Computed values

Q: What does PBEsol give for a (0 1 0) slab of intermetallic HfIrAl<sub>2</sub> [Cmcm] (film thickness 14.3 Å)?
A: The surface energy γ is 2.01 J/m^2.

Task: estimate the r2SCAN result for Ag substituting for Rh in IrRhZnAl [F-43m] (1 in 8).
Answer: lattice parameter along the a axis 5.992 Å, ⟨d<sub>NN</sub>⟩ (dopant site, 8-fold coordination) 2.652 Å and change in average atomic volume 0.869 %

Task: estimate the LDA result for BeY<sub>3</sub>CrS<sub>7</sub> (beryllium yttrium chromium sulfide) [P6<sub>3</sub>] (remark: not the ground state).
Answer: largest local magnetic moment (spin contribution) 2.614 Bohr magnetons

Task: estimate the SG4 result for Bi substituting for V in Ta4VN5 [P-6m2] (1 in 4).
Answer: N(E) within ~0.4 eV of E<sub>F</sub> 0.200 states/eV per atom

Q: What does optB88-vdW give for a (100) slab of intermetallic Ni<sub>2</sub>AuGa (slab thickness of about 9 Å, indexed in the ordered cell, Ni atoms nearest the surface replaced with Co)?
A: The magnetic moment per atom is 0.24 Bohr magnetons per atom.

Task: estimate the HSE06 result for In7GaGeP7 [P1] (far pair) (remark: doubtful: it includes the strain energy of another functional's geometry).
Answer: pair binding energy (negative = bound) -0.007 eV

Task: estimate the r2SCAN result for Ag<sub>2</sub>VPO<sub>6</sub> [C2/m] (remark: doubtful).
Answer: hole effective mass (harmonic mean over directions) 3.076 mₑ

Q: What does SCAN give for Si substituting for Al in Mo3Al2C [P4132] (1 in 8)?
A: The N(E) within ~0.4 eV of E<sub>F</sub> is 0.588 states/eV per atom.

Task: estimate the HLE17 result for the (100) surface of SrAg2Te2 [I4/mmm] (4.2 Å film).
Answer: electron affinity (EA) 3.92 eV

Task: estimate the HSE06 result for a (10-10) slab of scandium monosulfide [P6<sub>3</sub>/mmc] (film thickness 9.2 Å) (remark: doubtful: it includes the strain energy of another functional's geometry).
Answer: surface energy γ 0.92 J/m^2

Task: estimate the r2SCAN+D3(BJ)+SOC result for I on the Se site (site 3 of 4) in Cd<sub>2</sub>ZnSSe<sub>2</sub> [Pm] (1 in every 8 substituted) (remark: doubtful: it includes the strain energy of another functional's geometry).
Answer: substitution energy 1.44 eV

Task: estimate the optB88-vdW result for a (11-20) slab of intermetallic Pt<sub>3</sub>CuAl<sub>6</sub> [P3m1] (film thickness 6.3 Å) (remark: doubtful).
Answer: N(E) within ~0.2 eV of E<sub>F</sub> 0.384 states/eV per atom

Q: What does HSE06 give for a (110) film of Nb2RuTe4 (about 11 Å thick (on the ordered crystal's own axes))?
A: The calculated band gap is 0.00 eV.

Q: What does PET-MAD-S 1.6 (machine-learned potential) give for a neutral interstitial Xe atom in Ca<sub>2</sub>IrAgC (calcium iridium silver carbide) [P4/mmm] (30-atom cell, μ<sub>i</sub> = μ<sub>i</sub>(pure element))?
A: The E<sub>f</sub> is 4.60 eV.

Task: estimate the rVV10 result for a sheet of CaPb2Br6 [C2/m] (2 layers).
Answer: electron effective mass m* 0.53 mₑ

Task: estimate the vdW-DF-cx result for a (1 1 0) slab of intermetallic MnPtCuAl [F-43m] (film thickness 4.2 Å).
Answer: magnetic moment per atom 1.07 Bohr magnetons per atom

Q: What does r2SCAN+D3(BJ) give for InSiTe<sub>3</sub> [P-31m]?
A: The lattice parameter along the a axis is 7.082 Å and the cell length c is 7.188 Å.

Task: estimate the PBEsol result for a (10-10) slab of Tl<sub>2</sub>MnGeCl<sub>6</sub> [R-3] (film thickness 8.3 Å) (remark: not the ground state).
Answer: magnetic moment per atom 0.50 Bohr magnetons per atom

Task: estimate the OFR2 result for Ti2RuFe2IrGa2 [P-4m2].
Answer: N(E) within ~0.4 eV of E<sub>F</sub> 0.716 states/eV per atom, spin polarisation in the vicinity of the Fermi level -29.48 % and largest local magnetic moment (spin contribution) 0.410 Bohr magnetons

Q: What does HSE06 give for intermetallic AgAuCu<sub>2</sub>In<sub>8</sub> [I4/mmm]?
A: The calculated band gap is 0.00 eV.

Task: estimate the r2SCAN+D3(BJ) result for a (1 0 0) slab of intermetallic TiTaCu [P4/nmm] (film thickness 6.4 Å).
Answer: surface energy γ 2.85 J/m^2

In experiments on undoped Bi2Se3 (quintuple-layer structure, R-3m), the band gap is 0.3 eV (ARPES).
Task: estimate the HSE06 result for Sn on the Bi site in bismuth selenide [R-3c] (1 in every 12 substituted).
Answer: calculated largest spacing between adjacent energy levels near the Fermi level 0.331 eV and calculated highest occupied to lowest unoccupied eigenvalue gap 0.000 eV

Task: estimate the r2SCAN result for C on the O site (site 5 of 7) in Ba<sub>2</sub>Ti<sub>13</sub>O<sub>22</sub> (barium titanium oxide) [Cmce] (1 in every 44 substituted).
Answer: lattice parameter along the a axis 11.65 Å, b 10.03 Å, cell length c 14.07 Å, ⟨d<sub>NN</sub>⟩ (dopant site, 4-fold coordination) 1.961 Å and change in average atomic volume 0.489 %

Task: estimate the r2SCAN result for Hg on the Zn site in intermetallic LaPdZn [Pnma] (1 in every 8 substituted).
Answer: lattice parameter along the a axis 7.182 Å, b 4.489 Å, cell length c 8.111 Å, ⟨d<sub>NN</sub>⟩ (dopant site, 4-fold coordination) 2.864 Å and change in average atomic volume 1.449 %

Q: What does PBEsol give for a neutral Ge antisite on the Si site (site 2 of 5) in GeSi<sub>5</sub> [P6<sub>3</sub>mc] (simulation box of 48 atoms)?
A: The mean radial displacement of the defect's first coordination shell (positive outward) is 0.034 Å and the displacement d<sub>max</sub> of the most displaced host atom is 0.044 Å.

Task: estimate the PBEsol result for a (1 1 0) slab of intermetallic TaPd [P4/mmm] (film thickness 9.8 Å).
Answer: N(E) within ~0.2 eV of E<sub>F</sub> 0.959 states/eV per atom

Q: What does r2SCAN+SOC give for a (0 0 1) slab of intermetallic Mg<sub>2</sub>La<sub>8</sub>In [C2/m] (film thickness 15.2 Å)?
A: The N(E) within ~0.2 eV of E<sub>F</sub> is 1.109 states/eV per atom.

When bulk As2O3 (monoclinic, P21/c) is measured, the band gap is 4.0 eV.
Task: estimate the HSE12s result for an ultrathin sheet of arsenic trioxide [C2] (layer count 2).
Answer: calculated direct band gap 5.478 eV

Task: estimate the PBEsol result for Al on the Sn site (site 6 of 7) in Sn<sub>7</sub>Ge<sub>2</sub>Si<sub>5</sub> [Imm2] (1 in every 14 substituted) (remark: doubtful: it relaxed to a cell whose proportions differ from the given one's by over 8%).
Answer: N(E) within ~0.4 eV of E<sub>F</sub> 0.154 states/eV per atom

Task: estimate the r2SCAN result for a (0 0 1) slab of intermetallic Nb<sub>3</sub>MoRu [Cmcm] (film thickness 9.0 Å).
Answer: average nearest-neighbor distance 2.656 Å, distance between the top and bottom atomic planes of the slab 6.712 Å and minimum interatomic distance 2.569 Å

Task: estimate the LDA result for Br on the Se site (site 4 of 4) in TaMo<sub>3</sub>Se<sub>8</sub> (tantalum molybdenum selenide) [P-6m2] (1 in every 24 substituted) (remark: doubtful: it includes the strain energy of another functional's geometry).
Answer: substitution energy 0.74 eV

Task: estimate the PBEsol result for a (10-10) slab of Ca<sub>2</sub>PbBr<sub>6</sub> (calcium lead bromide) [P-31m] (film thickness 6.3 Å).
Answer: electron affinity (EA) 2.67 eV